{"compound": "Ti₈CN₂", "space_group": "C2/m, #12", "system": "neutral N vacancy", "method": "r2SCAN", "change of the net moment by a vacancy [μB]": 0.00}
{"compound": "actinium iridium carbide Ac₃IrC₄", "space_group": "C2/m, #12", "system": "(100) facet", "method": "r2SCAN+rVV10", "work function [eV]": 3.00}
{"compound": "Pd29Se4", "space_group": "P-42m", "method": "r2SCAN", "density [g/cm³]": 10.33, "energy above competing phases [meV/atom]": 30, "cohesive energy [eV/atom]": 3.98, "states at Fermi level [per eV per atom]": 1.03}
{"compound": "TiWCrCo₃SnGe₂", "space_group": "Pmn2₁, #31", "method": "r2SCAN", "energy of formation [eV/atom]": -0.14}
{"compound": "tantalum(V) oxide", "space_group": "C2/m, #12", "system": "(201̄) facet", "method": "r2SCAN", "remark": "on (20−1), next to O and Ta", "barrier to splitting gaseous H2 in r2SCAN [eV]": 0.83, "energy of H2's fragments side by side in r2SCAN [eV]": -0.17, "transition-state energy for splitting H2 in r2SCAN [eV]": 0.83}
{"compound": "potassium lanthanum nickel arsenide KLaNi₄As₄", "space_group": "P4/mmm, #123", "method": "r2SCAN", "net moment [μB/atom]": 0.00}
{"compound": "Rh-Pd-Au-In compound RhPdAuIn₂", "space_group": "P2/m, #10", "method": "r2SCAN+rVV10", "net moment [μB/atom]": 0.00}
{"compound": "Ba₄LaSbSe₄", "space_group": "I4/m, #87", "method": "r2SCANh", "energy of formation [eV/atom]": -2.23}
{"compound": "Li₃Al₃Sb₂Te₂Br₂", "space_group": "P4̄m2, #115", "method": "a fit to the RPA's screening (on r2SCAN's bands)", "inverse range of the screening [Å⁻¹]": 1.11}
{"compound": "Zr-Pt-Au compound Zr₄Pt₁₃Au₃", "space_group": "C2/m, #12", "method": "r2SCAN", "energy of formation [eV/atom]": -0.87}
{"compound": "Y-Sc-Pt compound Y₂ScPt₂", "space_group": "R3̄, #148", "method": "r2SCAN", "bulk modulus [GPa]": 83}
{"compound": "Li₇CuSi₄O₁₂", "space_group": "P1, #1", "method": "r2SCAN", "net moment [μB/atom]": 0.00}
{"compound": "manganese titanium oxide MnTi₃O₈", "space_group": "P2, #3", "method": "r2SCAN+U", "shear modulus [GPa]": 110, "Young's modulus [GPa]": 284}
{"compound": "Mn-Ir compound MnIr₂", "space_group": "I4/mmm, #139", "method": "r2SCAN", "largest atomic moment [μB]": 3.40, "magnetisation [T]": 0.00, "size of the spin polarisation at Fermi level [%]": 0.00, "lead of parallel spins over the best other order [meV per magnetic atom]": -207}
{"compound": "palladium diarsenide", "space_group": "Pnnm, #58", "system": "(101) facet", "method": "r2SCAN+rVV10", "work function [eV]": 5.16}
{"compound": "silver copper oxide AgCu₆O₈", "space_group": "Pmn2₁, #31", "method": "r2SCAN", "remark": "the magnetic order is undecided", "largest atomic moment [μB]": 0.54, "magnetisation [T]": 0.00, "size of the spin polarisation at Fermi level [%]": 0.00}
{"compound": "barium titanium oxide Ba₃TiO₅", "space_group": "P4/ncc, #130", "system": "(101) facet", "method": "r2SCAN", "remark": "on (101), next to Ba and O", "barrier to splitting gaseous H2 in r2SCAN [eV]": 0.07, "barrier to splitting adsorbed H2 in r2SCAN [eV]": 0.19, "transition-state energy for splitting H2 in r2SCAN [eV]": 0.07, "energy of H2's fragments side by side in r2SCAN [eV]": -0.12}
{"compound": "holmium beryllium silicide HoBeSi", "space_group": "P6₃/mmc, #194", "method": "r2SCAN", "volume [Å³/atom]": 17.2}
{"compound": "lithium palladium hydride Li₂₁Pd₁₆H₂₁", "space_group": "I4/mmm, #139", "method": "r2SCAN", "bulk modulus [GPa]": 61}
{"compound": "Ba4Ag3Si20", "space_group": "P-43n", "system": "(111) surface", "method": "r2SCAN", "surface energy [J/m2]": 0.86}
{"compound": "scandium nickel boride ScNiB₃", "space_group": "P3m1, #156", "method": "r2SCAN", "density [g/cm³]": 4.84, "energy above competing phases [meV/atom]": 110, "cohesive energy [eV/atom]": 5.99, "states at Fermi level [per eV per atom]": 0.32}
{"compound": "indium tungsten oxide In₂WO₄", "space_group": "Fd3̄m, #227", "method": "r2SCAN", "volume [Å³/atom]": 18.6}
{"compound": "Pt4AgSn5", "space_group": "Cmcm", "system": "(510) surface", "method": "r2SCAN", "surface energy [J/m2]": 0.92}
{"compound": "titanium tungsten carbide TiWC₂", "space_group": "R3m, #160", "system": "(022̄1) facet", "method": "r2SCAN", "surface energy [J/m2]": 3.35}
{"compound": "HfP₂S₆", "space_group": "R3, #146", "method": "r2SCAN+rVV10", "bulk modulus [GPa]": 22}
{"compound": "Cs2InBTe5", "space_group": "P-1", "method": "r2SCAN+rVV10", "mean surface energy of the equilibrium shape [J/m²]": 0.20, "share of the equilibrium shape on its main form of face [%]": 22, "flatness of the equilibrium shape": 1.14, "elongation of the equilibrium shape": 1.96, "sphericity of the equilibrium shape": 0.86, "formation energy of a 5 nm particle [eV per atom]": -0.527}
{"compound": "CaAl2S4", "space_group": "Pnma", "method": "HSE06", "calculated band gap [eV]": 3.89, "measured": "CaAl2S4 (Fddd): band gap 4.63 eV (single crystal, 300 K, optical energy gap)"}
{"compound": "lutetium cobalt oxide perovskite", "method": "r2SCAN", "volume [Å³/atom]": 9.9, "measured": "volume 10.01 Å³/atom (diffraction)"}
{"compound": "Sr5NiBi2", "space_group": "Pbam", "method": "r2SCAN+rVV10", "net moment [μB/atom]": 0.00}
{"compound": "ordered CuSe₀.₅S₀.₅", "space_group": "Pna2₁, #33", "system": "(011) facet", "method": "r2SCAN", "surface energy [J/m2]": 0.45}
{"compound": "half-Heusler TiIrAs", "system": "(110) facet", "method": "RPBE", "adsorption energy of H by RPBE [eV]": -0.42}
{"compound": "CsCuS", "space_group": "Cmcm", "method": "rev-vdW-DF2", "density [g/cm³]": 4.07, "energy above competing phases [meV/atom]": 38}